{"compound": "Al3GaPAsSb2", "space_group": "Amm2", "method": "r2SCAN-L", "volume per atom [A^3/atom]": 25.2}
{"compound": "monochlorogermane", "space_group": "Cmc21", "system": "at a pressure of 3 GPa", "method": "PET-OMat-S+D3(BJ) (machine-learned potential)", "remark": "without LO-TO splitting", "highest-frequency Γ mode without LO–TO splitting [cm^-1]": 2192}
{"compound": "ordered Si0.5Ge0.25Sn0.25", "space_group": "Fmm2", "system": "uniaxially strained by +1% along [001]", "method": "PET-OMat-S (machine-learned potential)", "total energy per atom referenced to zero strain [meV/atom]": 0.468, "σ (uniaxial, tension positive) [GPa]": 0.711}
{"compound": "MgZnCdSnSe4", "space_group": "I-4", "method": "HSE06 hybrid DFT", "ρ_calc [g/cm^3]": 4.575, "average nearest-neighbor distance ⟨dNN⟩ [Å]": 2.584, "lattice constant a [Å]": 6.108, "c-axis length [Å]": 12.39, "⟨d⟩ from the Sn site to its 4 NNs [Å]": 2.887}
{"compound": "ditantalum silicide", "space_group": "I4/mcm", "system": "uniaxially strained by -1.2% along [100]", "method": "MACE-MPA-0 (machine-learned potential)", "volume per atom [A^3/atom]": 16.1}
{"compound": "zirconium trialuminide", "space_group": "R-3m", "experimental value": "ZrAl3 (I4/mmm): Poisson's ratio 0.19 (single crystal)", "method": "GGA-PBEsol", "elastic constant C33 [GPa]": 214.1, "elastic constant C44 [GPa]": 73.80, "highest Γ-point phonon frequency of the simulation cell [cm^-1]": 329.2, "Poisson's ratio νH in the Hill approximation": 0.222, "longitudinal wave speed cL in a polycrystal [km/s]": 7.028, "transverse wave speed cT in a polycrystalline solid [km/s]": 4.201}
{"compound": "KGaSnS4", "space_group": "I-4", "method": "PET-MAD-S 1.6 (machine-learned potential)", "remark": "without LO-TO splitting", "highest-frequency Γ mode without LO–TO splitting [cm^-1]": 367}
{"compound": "ordered GaP0.2As0.2Sb0.6", "space_group": "Imm2", "system": "at a pressure of 1 GPa", "method": "r2SCAN meta-GGA", "volume per atom [A^3/atom]": 25.3}
{"compound": "MgCa3", "space_group": "P-6m2", "method": "r2SCAN meta-GGA", "volume per atom [A^3/atom]": 38.4}
{"compound": "ordered ZnIn1.5Ga0.5O4", "space_group": "R-3m", "method": "PET-OMAD-S (machine-learned potential)", "remark": "without LO-TO splitting", "highest-frequency Γ mode without LO–TO splitting [cm^-1]": 603}
{"compound": "ordered Ba0.5Sr0.5HfO3", "space_group": "Imm2", "method": "LMBJ", "remark": "doubtful", "directional harmonic mean hole mass ⟨1/mh*⟩⁻¹ [m_e]": 2.646}
{"compound": "ordered Mg0.4Cd0.6Te", "space_group": "R3m", "experimental value": "Mg0.4Cd0.6Te (alloy, F-43m): band gap 2.35 eV (film, 5 K)", "method": "DFT-LDA", "calculated minimum direct band gap [eV]": 1.009}